## Sc4AsTe3 in Cmmm, #65, Si dopant on an As site, 1 out of 4
PBEsol results
substitutional energy: 1.13 eV

## V5Mo4 in I4/mmm, #139, (110) face, 19.3 Å thick film
PBEsol results
γ_surf: 2.95 J m⁻²

## LaIrAs2 in R-3m, #166, (11-20) face, 10.2 Å thick film
optB88-vdW results
electron work function: 3.95 eV

## La2Rh3ZnSi4 in P-4m2, #115, neutral Zn vacancy, 40 atoms per supercell
HISS results
electronic density of states near the Fermi level (within about 0.4 eV): 0.481 states/eV per atom

## Sc3RuGa2Al3 in P-62m, #189, (10-10) face, 22.9 Å thick film
HSEsol results
electronic density of states near the Fermi level (within about 0.2 eV): 0.439 states/eV per atom

## Hf2VZn in P4/mmm, #123, neutral antisite Zn on the vanadium sublattice, 32 atoms per supercell
PBEsol+DMFT results
largest screened d-shell local moment in the paramagnetic phase: 1.647 μ_B
highest instantaneous on-site magnetic moment of the d electrons: 2.390 μ_B

## Cs2PoI6 in Fm-3m, #225, (111) face, 13.5 Å thick film
HSEsol results
calculated smallest direct gap: 2.564 eV

## La2Pd6Al, (10-10) thin film, ca. 10 Å thick, in the ordered crystal's own setting
PBEsol results
a: 5.721 Å
lattice parameter b: 5.854 Å
mean NN distance: 2.557 Å
thickness between the outermost atoms: 8.149 Å

## KLiZnO2 in C2/m, #12, Cd dopant on a Zn site, 1 out of 6
r²SCAN results
substitutional energy: 1.24 eV

## TaNb2Mo8 in C2/m, #12
r²SCAN results
average volume per atom: 16.2 Å³ per atom

## Ag2Zn7 in P-31m, #162, Cd dopant on an Ag site, 1 out of 6
LDA results
remark: doubtful: it includes the strain energy of another functional's geometry
substitutional energy: 0.59 eV

## Ca5Ag in C2/m, #12
PET-MAD-S 1.6 (machine-learned potential) results
average volume per atom: 36.9 Å³ per atom

## V3O7 in Pmmn, #59, neutral O vacancy (site 1 of 3), 40 atoms per supercell
rVV10 results
remark: doubtful: the moment doesn't fit the electron count, so bands are partly filled on this k-mesh
total spin magnetic moment of the cell: 5.667 μ_B
maximum atom-resolved spin moment: 0.982 μ_B

## Ta5Mo4Pt in P4/mmm, #123, (110) face, 9.1 Å thick film
EAM (force field) results
γ_surf: 2.12 J m⁻²

## CuIn5 in I4/mcm, #140, Fe dopant on a Cu site, 1 out of 4
rMS-RPBEl results
remark: doubtful
electronic density of states near the Fermi level (within about 0.4 eV): 0.348 states/eV per atom

## SiSe2 in P21/c, #14
LDA results
remark: doubtful: it includes the strain energy of another functional's geometry
heat of formation: -0.38 eV/atom
measured: SiSe2 (Ibam): formation enthalpy = -180 kJ/mol (298 K, thermochemical tables)

## Ni8P in I4/mmm, Pt substituting for Ni (next to 11 Ni and 1 P), 1 in 24
r²SCAN results
electronic density of states near the Fermi level (within about 0.4 eV): 0.972 states/eV per atom
spin polarization P close to the Fermi level: -52.48 %
total spin magnetic moment of the cell: 11.92 μ_B
maximum atom-resolved spin moment: 0.649 μ_B

## Cd4BeSTe4 in Cm
r²SCAN results
a: 7.626 Å
lattice parameter b: 4.412 Å
c: 18.37 Å
D_calc: 5.430 g/cm^3
mean NN distance: 2.633 Å
mean interatomic distance between cadmium and its 4 nearest neighbouring atoms: 2.748 Å

## Cs3RbCd2Pb2 in Pm, #6, In dopant on a Pb site (site 2 of 2), 1 out of 8
PBEsol results
substitutional energy: 0.65 eV

## CaC12 in P6/mmm, #191, atomically thin sheet, thickness of 3 layers
r²SCAN+D3(BJ) results
mean NN distance: 1.525 Å
thickness between the outermost atoms: 19.90 Å
mean layer spacing: 7.677 Å

## NbSiSe in P4/nmm, #129, As dopant on a Si site, 1 out of 8
rev-vdW-DF2 results
electronic density of states near the Fermi level (within about 0.4 eV): 0.420 states/eV per atom

## SrB2C2 in P4/mbm, #127, (100) face, 8.1 Å thick film
r²SCAN results
mean NN distance: 1.721 Å
vertical distance between the film's topmost and bottommost nuclei: 7.039 Å
shortest interatomic distance d_min: 1.421 Å

## Hf3S2SeTe3 in Cm, #8, Bi dopant on a Hf site (next to 2 S, 1 Se and 3 Te), 1 out of 9
rVV10 results
substitutional energy: 2.88 eV

## Ta4Nb3VC8 in P2/m, neutral O interstitial, 32-atom cell, from the pure elements
PBEsol results
E_f: 2.17 eV